Calculated properties

| Compound | Symmetry | Theory | Remark | Result | experiment |
|---|---|---|---|---|---|
| Y2HgO4 | C2/m | HSE06 | - | calculated least direct gap 3.82 eV; calculated band gap with spin-orbit coupling 3.73 eV | - |
| Nd2O2(O2) | C2/m, #12 | HSE06 | 4f levels left out | calculated least direct gap 5.49 eV | - |
| BaErAgS3 | C2/m, #12 | r2SCANh | 4f levels left out | calculated least direct gap 1.88 eV; calculated band gap with spin-orbit coupling 1.83 eV | - |
| (NH4)2TiF6 (ammonium hexafluorotitanate(IV)) | P-3m1, #164 | HSE06+D3 | - | calculated least direct gap 7.29 eV; density 2.32 g/cm³; energy above competing phases -59 meV/atom | - |
| chalcopyrite silver selenogallate | - | r2SCAN+rVV10 | - | calculated least direct gap 0.81 eV | band gap = 1.7 eV (optical absorption edge) |
| Mg4SiS6 | Cc, #9 | HSE06 | - | calculated least direct gap 3.82 eV; density 2.22 g/cm³; energy above competing phases 38 meV/atom | - |
| β-VO(SO4) | Pnma | HSE06 | - | calculated least direct gap 3.43 eV | - |
| Ca3ZnAl4O10 | Pca21 | HSE06 | - | calculated least direct gap 5.39 eV | - |
| Cs2SnSe3 | C2/m, #12 | HSE06 | - | calculated least direct gap 2.78 eV | - |
| Sc2MoO6 | P321, #150 | r2SCANh | - | calculated least direct gap 3.65 eV; density 4.50 g/cm³; energy above competing phases 39 meV/atom | - |
| Mg6Ge2Si | Immm | HSE06 | - | calculated least direct gap 0.78 eV | - |
| defect chalcopyrite manganese gallium sulfide | - | HSE06 | - | calculated least direct gap 3.52 eV; calculated band gap with spin-orbit coupling 3.52 eV | band gap = 3.47 eV (single crystal, in the basal plane, spectroscopic ellipsometry) |
| AlTa2O6 | P21/c, #14 | r2SCAN | - | calculated least direct gap 0.52 eV | - |
| CsSmCdSe3 | Cmcm, #63 | HSE06 | 4f levels left out | calculated least direct gap 3.04 eV | band gap = 2.45 eV (single crystal, (001) face) |
| calcium ferrite-type strontium indium oxide | - | r2SCAN+rVV10 | - | calculated least direct gap 2.66 eV | band gap = 3.6 eV (tunnel structure) |
| CrTiTaO6 | P42nm | HSE06 | - | calculated least direct gap 3.62 eV | - |
| ZrGe2O6 | P-31m, #162 | r2SCAN | - | calculated least direct gap 4.28 eV | - |
| Rb5CuO2S | P4/mmm, #123 | HSE06 | - | calculated least direct gap 2.38 eV | - |
| AgCuZnSiTe4 | I-4, #82 | HSE06 | - | calculated least direct gap 1.66 eV | - |
| Mg2Si3O8 | C2/m | HSE06 | - | calculated least direct gap 7.86 eV | - |
| BaIn2P2 | P63/mmc, #194 | HSE06 | - | calculated least direct gap 0.79 eV | - |
| NaCrP2S6 | P21/c | HSE06 | - | calculated least direct gap 2.86 eV | - |
| Ca3Al2O6 (C3A) | I4/mmm, #139 | HSE06 | - | calculated least direct gap 4.40 eV | - |
| cubic dipotassium hexafluoromanganate | - | HSE06 | - | calculated least direct gap 5.80 eV | - |
| C4N6 | Cmce, #64 | HSE06 | - | calculated least direct gap 3.23 eV; density 1.20 g/cm³; energy above competing phases 735 meV/atom | - |
| SrAl2S4 | Fddd | r2SCANh | - | calculated least direct gap 4.83 eV; calculated band gap with spin-orbit coupling 4.78 eV; density 2.73 g/cm³; energy above competing phases -92 meV/atom | - |
| MgGaAlTe4 | I-4, #82 | HSE06 | - | calculated least direct gap 2.51 eV; density 4.58 g/cm³; energy above competing phases -3 meV/atom | - |
| Ba2MnTe3 | Pnma | HSE06 | - | calculated least direct gap 2.09 eV | - |
| Li2ZnSe2 | P3m1, #156 | r2SCAN | - | calculated least direct gap 2.04 eV | - |
| Ga2MoO6 | P42/mnm, #136 | HSE06 | - | calculated least direct gap 2.10 eV; calculated band gap with spin-orbit coupling 2.10 eV; density 5.95 g/cm³; energy above competing phases 123 meV/atom | - |
| Sr3CoIrO6 | R-3c, #167 | HSE06 | - | calculated least direct gap 1.73 eV | - |
| BaGa2O4 (barium gallate) | P63, #173 | HSE06 | - | calculated least direct gap 4.87 eV; density 5.12 g/cm³; energy above competing phases -12 meV/atom | - |